crystal	symmetry	system	observed	theory	remark	result
TeS₂	#5	+2.25% [001]/[010] shear strain	-	PET-MAD-S 1.6+D3(BJ) (machine-learned potential)	doubtful: it relaxed to a cell whose proportions differ from the given one's by over 8%; without LO-TO splitting	highest optical phonon frequency at Γ 413 cm-1
Pt₄Ni₆LiAu	#139	-	-	MACE-MPA-0 (machine-learned potential)	-	VRH shear modulus G 73.70 GPa; E_Hill 192.6 GPa; elastic constant C11 247.8 GPa; elastic constant C12 137.3 GPa; elastic constant C13 133.9 GPa; elastic constant C33 200.1 GPa
Ti₄C₂AsSe	#187	-	-	GGA-PBEsol	-	ρ(300 K) 33.3 micro-ohm cm
LaPd₂Al	#194	-	-	GGA-PBEsol	-	mean atomic volume 20.1 A^3/atom
HgAu5Cu2	I4/mmm	-	-	r²SCAN	doubtful: the cell and its end members may not have kept one structure	E_mix (ref. Au₃Cu and Hg₃Cu, both Pm3̄m) -4.607 meV per atom
InGa₃AsBi₃	#38	-	-	HSE	-	mean atomic volume 31.0 A^3/atom
Nb₂AgC	#194	-	-	r²SCAN	-	crystallographic density D_x 8.356 g/cm³; mean nearest-neighbor separation 2.374 Å; lattice parameter along the a axis 3.123 Å; c 14.38 Å; mean Ag-site bond distance (CN = 12) 3.061 Å
NbPdGe	#186	same cell size and shape as HfPdGe	-	GGA-PBEsol	-	density of states within about 0.2 eV of the Fermi energy 0.937 states/eV per atom; free-carrier plasma energy averaged over all directions 2.300 eV; in-plane Drude plasma frequency 1.754 eV; ħω_p,c 3.118 eV; ρ_0λ averaged over transport directions 19.93 10⁻¹⁶ Ω m²; ab-plane ρ × λ 27.82 10⁻¹⁶ Ω m²
BaAu2Sn2	P21/m	-	BaAu2Sn2 (P4/nmm): volume 25.76 Å³/atom (273 K, diffraction)	r²SCAN	-	mean atomic volume 26.3 A^3/atom
Ag2CuPS4	I-4	-	-	r²SCAN	-	mean atomic volume 19.9 A^3/atom
RhSn₂	#140	-1% biaxial strain parallel to (001)	-	GGA-PBEsol	-	density of states within about 0.2 eV of the Fermi energy 0.401 states/eV per atom; energy difference ΔE with respect to the unstrained lattice 2.942 meV per atom; direction-averaged in-plane stress σ_ip (positive for tension) -2.455 GPa
MgCd₃S₃Se	#156	+2.4% biaxial strain parallel to (0001)	-	r2SCAN+D4	-	average ε_∞ 5.163; orientationally averaged refractive index in the long-wavelength limit 2.272
ordered AlAs₀.₂₅Sb₀.₇₅	#156	-	-	WC	doubtful: it includes the strain energy of another functional's geometry	enthalpy of formation -0.19 eV/atom
PtAg3	Pm-3m	-	-	GGA-PBEsol	-	mean atomic volume 16.1 A^3/atom
AlB2	P6/mmm	-	highest zone-centre phonon 980 cm⁻¹ (hexagonal AlB2-type, Raman scattering)	HISS	without LO-TO splitting	highest optical phonon frequency at Γ 1007 cm-1
Ta₄RhCu	#65	-	-	GGA-PBEsol	-	density of states within about 0.2 eV of the Fermi energy 0.967 states/eV per atom